We ran r2SCAN+D3(BJ)-ATM on the Ti_V defect in monoclinic NaVO2F2 in P21 (1 in 4) and found that its theoretical maximum gap around the Fermi energy is 1.577 eV and its theoretical E_gap (HOMO-LUMO) is 1.577 eV.

When the Ta_Ge defect (site 2 of 2) in Ge-III (2.08% Ta) is calculated with HSE06, the theoretical maximum gap around the Fermi energy is 0.437 eV and the theoretical E_gap (HOMO-LUMO) is 0.000 eV.

We ran r²SCAN on the Mn_Sc defect in rhombohedral Rb2ScAgF6 in R-3 (1 in 4) and found that its theoretical maximum gap around the Fermi energy is 1.609 eV and its theoretical E_gap (HOMO-LUMO) is 0.624 eV.

When rhombohedral KLi2Sb in R3m is calculated with MS0, the theoretical maximum gap around the Fermi energy is 0.879 eV and the theoretical E_gap (HOMO-LUMO) is 0.879 eV.

We ran HSE06 on the V_S[0] defect (next to 2 Pt and 1 Ti) in monoclinic TiSnPtS6 in Cm (27-atom cell) and found that its theoretical maximum gap around the Fermi energy is 0.866 eV and its theoretical E_gap (HOMO-LUMO) is 0.866 eV.

When cubic K2LiGaF6 in Fm-3m is calculated with RS-DDH, the theoretical maximum gap around the Fermi energy is 12.13 eV and the theoretical E_gap (HOMO-LUMO) is 12.13 eV.

We ran HSE06 on Cd4Hg2Se3Te3 in P3m1 and found that its theoretical maximum gap around the Fermi energy is 0.363 eV and its theoretical E_gap (HOMO-LUMO) is 0.363 eV.

When the K_Sr defect (3-fold site) in hexagonal Sr7H12Cl2 in P-6 (1 in 14) is calculated with HSE06, the theoretical maximum gap around the Fermi energy is 4.873 eV and the theoretical E_gap (HOMO-LUMO) is 0.000 eV.

When the Al_Te defect in rhombohedral Cu3TeS3F in R3m (1 in 4) is calculated with HSE06, the theoretical maximum gap around the Fermi energy is 1.381 eV and the theoretical E_gap (HOMO-LUMO) is 0.000 eV.

We ran HSE06 on Cl substituting for S in Ag3SI in R3 (1 in 7) and found that its theoretical maximum gap around the Fermi energy is 1.278 eV and its theoretical E_gap (HOMO-LUMO) is 0.000 eV. When undoped Ag3SI (β, Pm-3m) is measured, the optical gap is 1.11 eV (298 K, annealed, photoacoustic spectroscopy).

When K3BP2 in C2/c is calculated with HISS, the theoretical maximum gap around the Fermi energy is 2.595 eV and the theoretical E_gap (HOMO-LUMO) is 2.595 eV.

When orthorhombic VSe in Cmcm is calculated with HSE06, the theoretical maximum gap around the Fermi energy is 2.462 eV, the theoretical E_gap (HOMO-LUMO) is 2.462 eV and the maximum local spin moment is 2.561 Bohr magnetons.

When B substituting for Ga (site 2 of 4) in Ga4Al2AsSb5 in P1 (1 in 12) is calculated with HSE06, the theoretical maximum gap around the Fermi energy is 0.443 eV and the theoretical E_gap (HOMO-LUMO) is 0.443 eV.

We ran HSE06+D3(BJ) on the V_Se[0] defect (site 2 of 5) in triclinic In5Ga3Te3Se5 in P1 (32-atom cell) and found that its theoretical maximum gap around the Fermi energy is 0.656 eV and its theoretical E_gap (HOMO-LUMO) is 0.656 eV.

When Mg substituting for Mn in Rb2MnF5 in P4/mmm (1 in 4) is calculated with HSE06 (remark: doubtful), the theoretical maximum gap around the Fermi energy is 2.335 eV.

We ran r2SCANh on monoclinic In2Al3Sb5 in Cm and found that its theoretical maximum gap around the Fermi energy is 1.442 eV and its theoretical E_gap (HOMO-LUMO) is 1.442 eV.

We ran vdW-DF-cx on the S_Se[0] defect in monoclinic SnPtS3Se in Cm (36-atom cell) and found that its theoretical maximum gap around the Fermi energy is 0.553 eV and its theoretical E_gap (HOMO-LUMO) is 0.553 eV.

When the Si_P defect (site 2 of 2) in trigonal InGa2PAs2 in P3m1 (1 in 8) is calculated with HSE06, the theoretical maximum gap around the Fermi energy is 0.855 eV and the theoretical E_gap (HOMO-LUMO) is 0.000 eV.

When KTcCl3 in Cc is calculated with DD-RSH-CAM, the theoretical maximum gap around the Fermi energy is 5.330 eV and the theoretical E_gap (HOMO-LUMO) is 5.330 eV.

When P substituting for Al in Sr2AlNbO6 in Fm-3m (1 in 4) is calculated with HSE06, the theoretical maximum gap around the Fermi energy is 3.433 eV, the theoretical E_gap (HOMO-LUMO) is 0.000 eV, the M_tot per cell is 2 Bohr magnetons and the maximum local spin moment is 0.522 Bohr magnetons.

When Zn substituting for In (site 2 of 4) in ScIn4Ga3N8 in Cm (1 in 8) is calculated with AK13, the theoretical maximum gap around the Fermi energy is 1.506 eV and the theoretical E_gap (HOMO-LUMO) is 0.000 eV.

When Be3ZnS3Se in R3m is calculated with AK13, the theoretical maximum gap around the Fermi energy is 3.089 eV and the theoretical E_gap (HOMO-LUMO) is 3.089 eV.

We ran r2SCAN50 on the Sn_Al defect in trigonal Cs2LiAlCl6 in P-3m1 (16.7% Sn) (remark: doubtful) and found that its theoretical maximum gap around the Fermi energy is 3.538 eV.

We ran DSH on the V_Al[0] defect (site 2 of 4) in trigonal InAl2P3 in P3m1 (48-atom cell) (remark: doubtful: the moment doesn't fit the electron count, so bands are partly filled on this k-mesh) and found that its theoretical maximum gap around the Fermi energy is 0.545 eV, its theoretical E_gap (HOMO-LUMO) is 0.000 eV, its M_tot per cell is 2 Bohr magnetons and its maximum local spin moment is 0.244 Bohr magnetons.

When tetragonal CaWO4 in I41/a is calculated with DD-r2SCANH, the theoretical maximum gap around the Fermi energy is 6.994 eV and the theoretical E_gap (HOMO-LUMO) is 6.994 eV.

We ran r²SCAN on a neutral S-on-Se antisite (next to 1 Hg and 3 Zn) in HgZn3SSe3 in P1 (32-atom cell) and found that its theoretical maximum gap around the Fermi energy is 1.026 eV and its theoretical E_gap (HOMO-LUMO) is 1.026 eV.

When trigonal Ga6Se5S in P3m1 is calculated with PBE0, the theoretical maximum gap around the Fermi energy is 2.485 eV and the theoretical E_gap (HOMO-LUMO) is 2.485 eV.

When the As_S defect (site 1 of 5) in monoclinic Cd5ZnS5Se in Cm (20% As) is calculated with HSE06 (remark: doubtful), the theoretical maximum gap around the Fermi energy is 0.354 eV.

We ran r2SCAN+D3(BJ)-ATM on As substituting for Ti in TiO2-II in Pbcn (1 in 8) and found that its theoretical maximum gap around the Fermi energy is 2.483 eV and its theoretical E_gap (HOMO-LUMO) is 0.000 eV. Experiment gives TiO2 (Pbcn) a band gap of 3.18 eV (powder, nanostructure, valence-loss EELS and UV-VIS diffuse reflectance).

We ran HSE06 on tetragonal AgInGeSe4 in I-4 and found that its theoretical maximum gap around the Fermi energy is 1.865 eV and its theoretical E_gap (HOMO-LUMO) is 1.865 eV. Measurements on AgInGeSe4 (tetragonal) find a band gap of 1.58 eV.

We ran HSE12s on the As_Si defect in ilmenite-type ZnSiO3 in R-3 (1 in 8) and found that its theoretical maximum gap around the Fermi energy is 3.262 eV, its theoretical E_gap (HOMO-LUMO) is 1.263 eV, its M_tot per cell is 1 Bohr magnetons and its maximum local spin moment is 0.262 Bohr magnetons.

When the Bi_Sn defect in rhombohedral SnSb2Te4 in R-3m (1 in 4) is calculated with HSE06, the theoretical maximum gap around the Fermi energy is 0.357 eV and the theoretical E_gap (HOMO-LUMO) is 0.000 eV.